- pyrite-type OsSe2: PBE (remark: doubtful) mean density of states in a window of roughly ±0.4 eV centred on EF 0.088 states/eV per atom
- hcp Hf, under an applied pressure of 4.5 GPa: LDA mean density of states in a window of roughly ±0.2 eV centred on EF 0.795 states/eV per atom, Fermi-surface average of vF 3.402 10⁵ m/s
- Ca2PBr [R-3m]: WC calculated VBM–CBM gap 1.43 eV
- ZrVB2 [P4/mmm]: SevenNet-l3i5 (machine-learned potential) ΔHf -0.10 eV atom⁻¹
- vacancy-ordered double perovskite Cs2SnCl6 [Fm-3m]: r²SCAN ΔHf -1.78 eV atom⁻¹
- ordered Hf0.5Ti0.5N [R-3m]: PET-MAD-S 1.6 (machine-learned potential) V/N 10.6 Å³ per atom
- AgCuAl [P3m1]: PBEsol Debye temperature (elastic) 313.2 K
- AuAg2In [P-3m1]: r²SCAN stiffness matrix element C13 79.16 GPa, stiffness matrix element C33 143.3 GPa, stiffness matrix element C44 27.65 GPa, ν_VRH 0.423, longitudinal sound velocity vl (polycrystalline) 3.066 km/s, transverse elastic wave velocity in the polycrystal 1.120 km/s
- rock salt LiCl, under biaxial strain of -1.5% in the (110) plane: PBEsol frequency of the lowest Γ-point optical mode (negative values denote imaginary frequencies) 212.3 cm-1
- Y2PS [P4/mmm]: HSEsol calculated VBM–CBM gap 0.00 eV
- ZrNbCN [P3m1]: PBEsol calculated density 7.650 g/cm^3, average nearest-neighbor distance 2.229 Å, a-axis lattice constant 3.120 Å, lattice constant c 5.412 Å, avg. NN distance at the Zr site (6 neighbors) 2.286 Å
- alpha-GeTe [R3m], under biaxial strain of -2.4% in the (0001) plane: PBEsol V/N 25.5 Å³ per atom [experiment: unstrained GeTe (Fm-3m): volume 27.27 Å³/atom (diffraction)]